formula & space group & theory & remark & result & lab value \\
\hline
rhombohedral CeHg$_4$Mg$_2$Pu & R$\bar{3}$m & r²SCAN & - & electronic density of states at the Fermi level N(E$_F$) 0.67 per eV per atom & - \\
tetragonal BaGeRuZn$_2$ & P4/mmm & r²SCAN & - & Ge 4s orbital occupancy per atom 1.6; barycentre of the filled part of the Ge 4s band referenced to the Fermi energy -8.77 eV; Ge 4p orbital occupancy per atom 3.3; barycentre of the filled part of the Ge 4p band referenced to the Fermi energy -2.84 eV & - \\
orthorhombic Pt$_2$RhZn & Cmmm & r²SCAN & - & bulk modulus K 240 GPa & - \\
monoclinic F$_7$RbSb$_2$ & P2$_1$/c & HSE06 & - & calculated energy band gap 5.67 eV & - \\
monoclinic BaEr$_4$O$_{17}$Si$_5$ & P2$_1$/m & r²SCAN & - & effective mass of holes at an angle of 12° to [10$\bar{1}$] 11 m_e; hole effective mass along [101] 18 m_e; hole effective mass along the b axis 20 m_e & - \\
monoclinic Sb$_2$Sn$_4$Zr$_3$ & C2 & r²SCAN & - & Zr 4d orbital occupancy per atom 3.3; barycentre of the filled part of the Zr 4d band referenced to the Fermi energy -2.11 eV; Sn 5s orbital occupancy per atom 1.4; barycentre of the filled part of the Sn 5s band referenced to the Fermi energy -7.46 eV; Sn 5p orbital occupancy per atom 2.6; barycentre of the filled part of the Sn 5p band referenced to the Fermi energy -3.38 eV & - \\
tetragonal Fe$_2$Ge$_2$Yb & I4/mmm & r²SCAN & metallic, and in good metals electrons carry most of the heat & B/G ratio 2.05; longitudinal speed of sound 4.21 km s⁻¹; transverse acoustic velocity 2.29 km s⁻¹; average sound velocity 2.55 km s⁻¹; Debye temperature θ$_D$ 298 K; κ$_L$,min 0.75 W/mK & Debye temperature = 253 K (calorimetric, T^3 term of the heat capacity) \\
filled skutterudite CaFe$_4$P$_{12}$ & - & r²SCAN & - & formation energy -0.47 eV/atom & - \\
BiSCl & Pnma & r2SCAN+rVV10 shifted to the HSE06 gap & - & n$_∞$ 2.65; electronic part of the relative permittivity (ε$_{el}$) 7.05; optical constant n at 589 nm 2.88; static electronic birefringence 0.093; birefringence (λ = 589 nm) 0.150; optical absorption edge at 1 μm⁻¹ (direct transitions only) 2.81 eV & - \\
CrRh4Ga3 & R-3m & r²SCAN & - & formation energy -0.63 eV/atom & - \\
monoclinic CdMg$_5$O$_6$ & C2/m & r²SCAN & - & average Bader volume per Mg atom 4.6 Å^3; average Bader volume per Cd atom 12.8 Å^3; average Bader volume per O atom 14.0 Å^3 & - \\
BaAu2In2 & Pnma & r²SCAN & - & formation energy -0.66 eV/atom & - \\
orthorhombic CGeHf$_3$ & Cmcm & r²SCAN & - & germanium electric field gradient (V$_{zz}$) -1.70 ×10²¹ V/m²; electric field gradient asymmetry η at the germanium nucleus 0.20; Ge NQCC (absolute value) 8.06 MHz; maximum germanium nuclear quadrupole resonance (NQR) frequency 1.34 MHz; carbon electric field gradient (V$_{zz}$) -0.48 ×10²¹ V/m²; electric field gradient asymmetry η at the carbon nucleus 0.48 & - \\
monoclinic Ni$_2$SY$_6$ & P2$_1$/c & r²SCAN & - & magnetic moment on the nickel atom 0.09 μB & - \\
monoclinic GeScTe$_3$ & P2$_1$/m & r2SCAN+rVV10 & - & reflectance at 450 nm 38 %; reflectance at 550 nm 36 %; reflectance at 633 nm 38 %; reflectance at 650 nm 37 % & - \\
monoclinic Ir$_2$Na$_2$S$_6$Sn & C2/m & r²SCAN & - & sodium electric field gradient (V$_{zz}$) -0.35 ×10²¹ V/m²; electric field gradient asymmetry η at the sodium nucleus 0.59; Na NQCC (absolute value) 0.873 MHz; maximum sodium nuclear quadrupole resonance (NQR) frequency 0.461 MHz; tin electric field gradient (V$_{zz}$) 9.81 ×10²¹ V/m²; electric field gradient asymmetry η at the tin nucleus 0.43 & - \\
NaTiCl2F2 & C2/c & r2SCAN+U shifted to the HSE06 gap & - & refractive index at 589 nm in a direction 12° from the a axis 1.63; refractive index along the b axis at 589 nm 1.68; n(589 nm) at 10° from c 1.70 & - \\
ScNiGa2 & Cmcm & r²SCAN & - & unscreened free-carrier plasma energy ħω_p 4.16 eV; smallest principal Drude plasma energy ħω_p 3.51 eV; lowest-energy plasmon 14.87 eV; −ε′/ε″ (633 nm) 0.11; opaque-surface solar absorptance α$_{sol}$ 45 %; visible light transmittance of a 10 nm film 25 % & - \\
L12 GaPt$_3$ & - & r²SCAN & - & imaginary part of the interband dielectric function at 0.5 eV 9.8; imaginary part of the interband dielectric function at 0.75 eV 18; imaginary part of the interband dielectric function at 1 eV 26; imaginary part of the interband dielectric function at 1.25 eV 28; imaginary part of the interband dielectric function at 1.5 eV 28; imaginary part of the interband dielectric function at 2 eV 46 & - \\
orthorhombic Ag$_2$BaHfSe$_4$ & I222 & r2SCAN+rVV10 & - & energy offset between the first and second valence bands 1.66 eV & - \\
monoclinic Ca$_2$GeZn$_2$ & C2/m & r²SCAN & - & ε$_1$ at 633 nm 1.2; ε″(633 nm) 18 & - \\
triclinic Fe$_3$Li$_4$O$_{16}$Sn$_2$V$_3$ & P1 & r2SCAN+U & - & hull distance 42 meV atom⁻¹; ρ 4.77 g/cm^3; E$_{form}$ (SOC) -2.135 eV/atom & - \\
monoclinic Ca$_3$Ga$_7$Ir$_4$ & C2/m & r²SCAN & - & ρλ along the worst axis 32.4 ×10⁻¹⁶ Ω m² & - \\
tetragonal F$_6$Li$_2$Pd & P4$_2$/mnm & r²SCAN & - & Pd 4d orbital occupancy per atom 7.5; normalized first moment of the occupied Pd 4d projected density of states about the VBM -3.31 eV; F 2p orbital occupancy per atom 5.6; normalized first moment of the occupied F 2p projected density of states about the VBM -2.62 eV & - \\
orthorhombic Ag$_6$AuZn & Amm2 & r²SCAN & - & first-neighbor distance r(Au–Zn) 2.82 Å; first-neighbor distance r(Ag–Au) 2.84 Å; shortest Ag–Ag bond length 2.86 Å & - \\
La4Au2In5 & P2/m & r²SCAN & - & imaginary part of the interband dielectric function at 3 eV 11; imaginary part of the interband dielectric function at 5 eV 5.8 & - \\
AsH2KZn2 & P2_1/m, monoclinic & r²SCAN & - & formation energy -0.26 eV/atom & - \\
tetragonal Au$_2$HfMg & P4/mmm & r²SCAN & - & μ$_{0M}$ 0.094 T; spin polarisation at the Fermi level 23 % & - \\
Sr2Rh4AgSb3 & P-4m2 & r²SCAN & - & first-neighbor distance r(Rh–Sb) 2.56 Å; first-neighbor distance r(Rh–Ag) 2.67 Å; first-neighbor distance r(Sr–Rh) 3.35 Å & - \\
cubic Cl$_6$NaRhTl$_2$ & Fm$\bar{3}$m & r2SCAN+rVV10 & - & average QTAIM charge of Na 0.88 e; average QTAIM charge of Tl 0.80 e; average QTAIM charge of Rh 1.05 e; average QTAIM charge of Cl -0.59 e & - \\
rhombohedral Cr$_3$Cu$_2$Se$_8$Ti & R$\bar{3}$m & r²SCAN & - & d ln M/d ln V 0.54; incompressibility K 79.9 GPa & - \\
orthorhombic Ga$_2$PdSr$_2$Zn & Ibam & r²SCAN & - & strontium electric field gradient (V$_{zz}$) -0.78 ×10²¹ V/m²; electric field gradient asymmetry η at the strontium nucleus 0.87; Sr NQCC (absolute value) 5.77 MHz; maximum strontium nuclear quadrupole resonance (NQR) frequency 0.900 MHz; palladium electric field gradient (V$_{zz}$) 3.25 ×10²¹ V/m²; electric field gradient asymmetry η at the palladium nucleus 0.69 & - \\